compound & symmetry & case & theory & remark & result & experimental value \\
\hline
SrCaBiI & R3m & - & DFT-r2SCAN & without LO-TO splitting & highest phonon wavenumber at q = 0 (without LO–TO splitting) 171 cm-1 & - \\
intermetallic HfPtPdAg & I$\bar{4}$m2, No. 119 & - & DFT-PBEsol & - & bulk modulus 196 GPa & - \\
Ca$_{4}$N$_{2}$HBr & R$\bar{3}$m, No. 166 & - & DFT-r2SCAN & - & static ε$_{r}$ 14.1 & - \\
Cr2ZnB & P63/mmc & - & DFT-HSE06 & without LO-TO splitting & highest phonon wavenumber at q = 0 (without LO–TO splitting) 756 cm-1 & - \\
Al$_{2}$In$_{3}$N$_{4}$As & R3m, No. 160 & -2% equibiaxial strain in (10$\bar{1}$0) & DFT-PBEsol & - & mean density of states in a window of roughly ±0.2 eV centred on E$_{F}$ 0.055 states/eV per atom; ΔE vs. the undeformed cell 8.786 meV per atom; ⟨σ$_{∥}$⟩ (tension positive) -4.419 GPa & - \\
intermetallic Mg$_{3}$Sr & Fm$\bar{3}$m, No. 225 & - & HSEsol & - & calculated E$_{gap}$ 0.00 eV & - \\
SnSi$_{4}$GeC$_{4}$ & Cm, No. 8 & - & PET-MAD-S 1.6 (machine-learned potential) & - & v$_{L}$ (polycrystal) 8.505 km/s; aggregate shear-wave velocity V$_{S}$ 5.182 km/s; Debye temperature from elastic wave velocities 723.9 K & - \\
intermetallic Sc$_{2}$NiZn & Amm2, No. 38 & - & DFT-PBEsol & - & V/N 17.2 A^3/atom & - \\
Zr$_{2}$NbCN$_{2}$ & Imm2, No. 44 & cell parameters taken from HfZr$_{2}$CN$_{2}$ & DFT-HSE06 & - & mean density of states in a window of roughly ±0.2 eV centred on E$_{F}$ 0.267 states/eV per atom & - \\
LiLuPdSn & F-43m & - & DFT-r2SCAN & - & heat of formation -0.83 eV per atom & - \\
orthorhombic tridymite (silica) & C222$_{1}$, No. 20 & -1% equibiaxial strain in (001) & DFT-HSE06 & - & first-shell O bond distance (max.) 1.610 Å & - \\
intermetallic ZrVGa & P4/nmm, No. 129 & - & OFR2 & - & V/N 16.9 A^3/atom & - \\
Zn$_{2}$RbBO$_{3}$Br$_{2}$ & R32, No. 155 & - & DFT-PBEsol & - & electron effective mass m* 0.42 m0 & - \\
intermetallic TaPd$_{5}$ & Cmmm, No. 65 & +2.4% equibiaxial strain in (010) & optB88-vdW & - & mean density of states in a window of roughly ±0.2 eV centred on E$_{F}$ 0.541 states/eV per atom & - \\
yttrium gallium germanide YGa$_{2}$Ge$_{2}$ & I4/mmm, No. 139 & - & DFT-HSE06 & - & calculated E$_{gap}$ 0.00 eV & - \\
intermetallic Cd$_{2}$Zn & C2/m, No. 12 & - & mTASK & doubtful & average Fermi velocity 15.02 10⁵ m/s & - \\
Zn$_{2}$HgBeMg$_{2}$Te$_{3}$S$_{3}$ & P1, No. 1 & - & DFT-r2SCAN & - & average bond length from S to its 4 closest atoms 2.412 Å & - \\
LaCuAs & P-6m2 & - & DFT-r2SCAN & - & V/N 21.6 A^3/atom & - \\
Ga5Al2SbAs6 & R3m & - & DFT-PBEsol & - & lowest zone-center optical phonon frequency (negative if imaginary) 31.23 cm-1 & - \\
iridium zinc germanide Ir$_{2}$ZnGe & Fm$\bar{3}$m, No. 225 & - & SOGGA & - & V/N 13.6 A^3/atom & - \\
Bi$_{3}$GaIn$_{2}$Cd$_{3}$S$_{3}$ & Cm, No. 8 & - & MACE-MPA-0 (machine-learned potential) & - & V/N 31.5 A^3/atom & - \\
Zn$_{2}$GeO$_{4}$ (zinc germanate) & Imma, No. 74 & - & DFT-r2SCAN & - & mass density 6.028 g/cm³; mean NN distance 1.873 Å; a 5.863 Å; b lattice parameter 11.83 Å; cell length c 8.496 Å; average distance from the Ge site to its 4 nearest neighbors 1.775 Å & Zn2GeO4 (hexagonal, R-3): density = 4.82 g/cm³ \\
Zn2Si2PAs3 & C2 & +2% biaxial strain in the (001) plane & evGW0@r2SCAN & - & calculated E$_{g}$ (direct) 1.775 eV & - \\
LaSF (lanthanum fluorosulfide) & R$\bar{3}$m, No. 166 & - & DFT-r2SCAN & - & V/N 23.4 A^3/atom & LaSF (P4/nmm): volume = 18.96 Å³/atom (diffraction) \\
intermetallic Mo$_{5}$Pt & Cmmm, No. 65 & cell parameters taken from V$_{5}$Pt & DFT-PBEsol & - & mean density of states in a window of roughly ±0.2 eV centred on E$_{F}$ 0.949 states/eV per atom & - \\
Ga$_{3}$Ni$_{3}$Co$_{3}$ZrHf$_{2}$ & Imm2, No. 44 & - & TM & doubtful: it includes the strain energy of another functional's geometry & heat of formation -0.54 eV per atom & - \\
B1 zinc oxide & - & uniaxial strain ∥ [001]: +0.5% & DFT-PBEsol & - & ΔE vs. the undeformed cell 0.087 meV per atom; tension-positive uniaxial stress 0.707 GPa & - \\
lithium scandium tin oxide LiScSn$_{2}$O$_{6}$ & R3, No. 146 & cell parameters taken from LiAlSn$_{2}$O$_{6}$ & DFT-PBEsol & without LO-TO splitting & highest phonon wavenumber at q = 0 (without LO–TO splitting) 732 cm-1 & - \\
barium yttrium zirconium oxide Ba$_{2}$YZrO$_{6}$ & C2/m, No. 12 & +2.4% equibiaxial strain in (001), other strain components zero & DFT-PBEsol & - & lowest zone-center optical phonon frequency (negative if imaginary) 27.50 cm-1 & - \\
HfCoCuSi2 & I-4m2 & on the lattice of HfRhCuSi2 & r2SCAN+rVV10 & - & mean density of states in a window of roughly ±0.2 eV centred on E$_{F}$ 0.656 states/eV per atom & - \\
titanium nitride Ti$_{6}$N & P$\bar{3}$1m, No. 162 & - & DFT-HSE06 & - & mean density of states in a window of roughly ±0.2 eV centred on E$_{F}$ 0.438 states/eV per atom & - \\
scandium nitride Sc$_{3}$N$_{2}$ & P$\bar{3}$m1, No. 164 & - & rSCAN & - & mean density of states in a window of roughly ±0.2 eV centred on E$_{F}$ 0.318 states/eV per atom & - \\